{"compound": "InSbSeTe2", "system": "sheet", "method": "EV93", "remark": "doubtful", "ionisation energy [eV]": 5.0}
{"compound": "Na₂LaSbS₄", "space_group": "#10", "method": "r2SCAN+D3(BJ)-ATM", "V/N [Å³/atom]": 24}
{"compound": "V₇Rh", "space_group": "#139", "method": "r2SCAN", "lattice parameter along the a axis [angstrom]": 4.205, "cell parameter along the c axis [angstrom]": 11.91}
{"compound": "SiWO₅", "space_group": "#15", "method": "HSE06", "calculated maximum bandgap in the neighbourhood of the Fermi energy [eV]": 3.909, "calculated energy gap between occupied and unoccupied states [eV]": 3.909}
{"compound": "Au5CuSn6", "space_group": "P-31m", "method": "r2SCAN+SOC", "mean density of states in a window of roughly ±0.4 eV centred on E_F [states/eV per atom]": 0.345}
{"compound": "Co₃NiAg₂Al₆", "space_group": "#107", "method": "MACE-MPA-0 (machine-learned potential)", "V/N [Å³/atom]": 13}
{"compound": "La2IrIn8", "space_group": "P4/mmm", "method": "r2SCAN", "lattice parameter along the a axis [angstrom]": 4.729, "cell parameter along the c axis [angstrom]": 12.42, "experiment": "a = 4.703, c = 12.36 Å (powder X-ray diffraction of In-flux-grown crystals)"}
{"compound": "Sc₈AlInBi₂N₄", "space_group": "#44", "method": "BEEF-vdW", "remark": "doubtful: it includes the strain energy of another functional's geometry", "enthalpy of mixing ΔH_mix from the P6̄m2 end members Sc₄InBiN₂ and Sc₄AlBiN₂ [meV/atom]": 1.921}
{"compound": "ordered W₀.₅Mo₀.₅Ru₃(0001) surface", "space_group": "#164", "system": "8.6 Å film", "method": "HSEsol", "calculated band-gap energy [eV]": 0.0}
{"compound": "Ta₅W₂CN₆", "space_group": "#156", "system": "Ti_W center (site 2 of 2), 25% Ti", "method": "r2SCAN", "lattice parameter along the a axis [angstrom]": 2.936, "cell parameter along the c axis [angstrom]": 20.00, "average distance from the impurity site to the 6 nearest atoms [angstrom]": 2.208, "lattice volume change on a per-atom basis [%]": -0.336}
{"compound": "AuCu₃Al₂", "space_group": "#15", "system": "Al_Cu× center (next to 6 Al, 2 Au and 4 Cu), 48-atom cell", "method": "r2SCAN", "mean outward NN displacement Δr around the defect [angstrom]": 0.029, "largest atomic shift in the host crystal [angstrom]": 0.100}
{"compound": "Hf₃Zr₃C₂N₄", "space_group": "#156", "system": "v_Zr× center (site 1 of 3), 36-atom cell", "method": "r2SCAN+SOC", "mean density of states in a window of roughly ±0.4 eV centred on E_F [states/eV per atom]": 0.237}